According to HSE06, Rb4Sn3GeSb2Bi2 (Cm) has a calculated band gap of 0.3 eV.

At the LDA level, hexagonal Sn₂PbSi (P6̄m2) (-3% uniaxial strain along [0001], other dimensions held) (remark: doubtful) shows a density of states within about 0.2 eV of the Fermi level of 0.186 states/eV per atom.

At the LDA (VWN) level, fluorite-type HgF₂ shows a calculated smallest direct gap of 0.680 eV.

At the r²SCAN level, tetragonal AgGaGeO₄ (I4̄) shows a volume of 15 Å³/atom.

At the LDA level, cubic HfTi₃CN₃ (Pm3̄m) shows a Poisson's ratio (Hill average) of 0.216, a longitudinal speed of sound in a polycrystal of 8.666 km/s, a transverse speed of sound in a polycrystal of 5.213 km/s and an elastic Debye temperature of 800.9 K.

According to HSE03, HfTaIn4 (P4/mmm) has a calculated band gap of 0.0 eV.

According to GFN1-xTB (tight binding), W3MoS2Se6 (P3m1) (+0.75% biaxial strain in the (0001) plane) (remark: doubtful: it relaxed to a cell whose proportions differ from the given one's by over 8%) has a volume of 19 Å³/atom.

At the MACE-MPA-0 (machine-learned potential) level, orthorhombic WP₂ (Cmc2₁) (-1% biaxial strain in the (100) plane) (remark: without LO-TO splitting) shows a top optical phonon of 441 cm-1. When unstrained WP2 (Cmc21) is measured, the highest zone-centre phonon is 550 cm⁻¹ (single crystal, Raman scattering).

At the PET-OMat-S (machine-learned potential) level, Nb10CoRh (C2/m) (+1.5% biaxial strain in the (100) plane) shows a volume of 18 Å³/atom.

At the r²SCAN level, CaCdAsH (P63mc) shows an energy of formation of -0.7 eV/atom.

According to r²SCAN+D3(BJ), rhombohedral Zn₅Se₄Te (R3m) (remark: doubtful: it includes the strain energy of another functional's geometry) has an energy of formation of -0.7 eV/atom.

According to optB88-vdW, rhombohedral In₃Ga₂As₄Sb (R3m) (at 4.5 GPa) has a calculated band gap of 0.0 eV.

At the r²SCAN+D3(BJ)-ATM level, NaLa2TaS4O2 (P1) (remark: doubtful: it includes the strain energy of another functional's geometry) shows an energy of formation of -2.4 eV/atom.

At the r²SCAN level, rhombohedral CaZrO₃ (R3̄) shows a lowest optical phonon at the zone centre (negative if imaginary) of 161.8 cm⁻¹, a mean electronic relative permittivity of 3.817, a long-wavelength refractive index (mean over directions) of 1.954 and a birefringence (extraordinary less ordinary index) of -0.130. In the lab, CaZrO3 (orthorhombic perovskite, Pnma) shows a refractive index of 2.05 (at 589 nm, least principal value).

According to HSE06, tetragonal Pt₂NiAl (P4/mmm) has a volume of 13 Å³/atom.

According to SCAN, PtNiAgAl3 (P4mm) has a density of states within about 0.2 eV of the Fermi level of 0.281 states/eV per atom.